Calculated properties

According to HSE06@PBE, the (11-20) surface of BAlAsBi (R3m) (7.9 Å film) has a theoretical E_g (direct) of 1.387 eV.
At the r²SCAN level, the (001) surface of Ta (Im-3m) (4.9 Å film) shows an E_vac − E_F of 3.7 eV. In the lab, it shows a work function of 4.15 eV (single crystal, (001) face).
According to GGA-PBE, Bi2Al4O9 (Pbam) has a theoretical largest spacing between adjacent energy levels near the Fermi level of 2.767 eV and a theoretical electronic gap between occupied and empty levels of 2.767 eV.
According to PBE+D3(BJ), SrAlInS4 (#40) has a hole effective mass m_h* harmonically averaged over directions of 1.016 mₑ.
At the HSE06@PBE level, a neutral Ga-on-Al antisite (GaAl) (site 2 of 5) in GaAl5N6 (#8) (calculated in a cell of 36 atoms) shows a theoretical largest spacing between adjacent energy levels near the Fermi level of 5.165 eV and a theoretical electronic gap between occupied and empty levels of 5.165 eV.
At the GGA-PBEsol level, a (110) slab of ZrTiGe2Si2 (#22) (6.5 Å slab) shows a nearest-neighbor distance averaged over all atoms of 2.514 Å, a geometric slab thickness excluding atomic radii of 5.857 Å and a shortest interatomic distance d_min of 2.438 Å.
According to GGA-PBE, the (010) surface of MgYRu (Cmcm) (4.5 Å film) (remark: doubtful: it includes the strain energy of another functional's geometry) has a surface energy γ of 1.3 J m⁻².
According to DFT-LDA, Ga-site Ge (GeGa) in WZ GaAs (1 out of 24) has a cell length a of 3.961 Å, a c-axis lattice parameter of 6.514 Å, an average distance from the dopant site to its 4 nearest neighbors of 2.469 Å and a lattice volume change on a per-atom basis of 0.836 %.
At the GGA-PBE level, a 2D sheet of Ge4SSe3 shows an electron affinity (EA) of 3.3 eV.
At the rev-vdW-DF2 level, a 2D sheet of CdMnCl4 (#12) (1-layer slab) shows an energy of cleavage of 0.2 J m⁻².
According to GGA-PBEsol, tetragonal BaTiO3 (#99) has an average volume per atom of 13 Å³/atom. As measured, BaTiO3 (P4mm) has a volume of 12.86 Å³/atom (diffraction).
At the GGA-PBEsol level, a neutral Au-on-As antisite (3-fold site) in BaAuInAs2 (P3m1) (30-atom cell, from the pure elements) shows a formation enthalpy of 0.6 eV.